Within DFT (PBEsol), cubic ZnN2O6 in Pa-3 (+1.5% uniaxial strain along [111]) is found to have a me* of 6.08 m0.
Within r2SCAN+rVV10, orthorhombic Pb8SSe7 in Pmmm (remark: doubtful) is found to have a me* of 0.15 m0.
Within DFT (PBE), orthorhombic Pb2BiNbO6 in Amm2 (remark: doubtful) is found to have a me* of 0.71 m0.
Within DFT (PBEsol), triclinic BaPb2As2O8 in P1 (-1% biaxial strain in the (010) plane) is found to have a me* of 0.49 m0.
orthorhombic Sr2CaF6 in Immm (at 10 GPa) was studied in DFT (PBEsol), where its me* equals 0.52 m0.
Within DFT (r2SCAN), InGaP2 in P3m1 is found to have a me* of 0.11 m0. Experiment gives InGaP2 (alloy, F-43m) an electron mass of 0.092 m_e (film, optically detected cyclotron resonance).
orthorhombic TaNbV2O10 in Amm2 (+3% biaxial strain in the (001) plane) was studied in PW91 (remark: doubtful), where its me* equals 1.17 m0.
BaSrZr2O6 in Amm2 (+3% biaxial strain in the (100) plane, other dimensions held) was studied in DFT (PBEsol), where its me* equals 0.62 m0.
Within PW91, orthorhombic SiO2 in Pna21 (+3% uniaxial strain along [001], other dimensions held) is found to have a me* of 0.83 m0. In the lab, SiO2 (amorphous) shows an electron mass of 0.5 m_e (film, tunnelling effective mass, thermally grown thin oxide, Fowler-Nordheim tunnelling).
A two-dimensional crystal of ZrPtS2Se2 (+1.5% uniaxial strain in its plane, at right angles to a shortest lattice vector) was studied in DFT (PBE), where its me* equals 0.43 m0.
Within DFT (r2SCAN), a two-dimensional crystal of CdI2 is found to have a me* of 0.48 m0.
ScPS4 in I-4 was studied in DFT (LDA), where its me* equals 1.46 m0.
Within DFT (PBE), m-Li2ZrO3 (+1% biaxial strain in the (001) plane) is found to have a me* of 0.79 m0.
Within GLLB-SC, Ge4S2SeTe in Pm (+1% biaxial strain in the (001) plane) (remark: doubtful) is found to have a me* of 0.85 m0.
monoclinic InGa3Al2N6 in Cm was studied in DFT (r2SCAN), where its me* equals 0.20 m0.
orthorhombic ZrHf2O6 in C222 was studied in DFT (PBEsol), where its me* equals 0.63 m0.
Within DFT (PBE), Ag2VNbO6 in R3 (remark: doubtful) is found to have a me* of 1.75 m0.
VAsO5 in P-1 (+2% biaxial strain in the (001) plane) was studied in GLLB-SC (remark: doubtful), where its me* equals 6.43 m0.
trigonal Tl3As5O9 in P31m was studied in BLYP, where its me* equals 1.18 m0.
Within DFT (PBEsol), tetragonal CdMgZn2Se4 in P-42m (+1.6% biaxial strain in the (110) plane) is found to have a me* of 0.10 m0.
Within WC, alpha-LiGaO2 in R-3m (-1.2% uniaxial strain along [11-20]) is found to have a me* of 0.40 m0.
monoclinic HfO2 (-1.5% biaxial strain in the (100) plane, other dimensions held) was studied in LDA (VWN), where its me* equals 1.37 m0.
Within LDA+U, rhombohedral Li2Mg3F8 in R-3m is found to have a me* of 0.60 m0.
Hf3ZrS8 in Pmm2 was studied in DFT (PBEsol), where its me* equals 0.46 m0.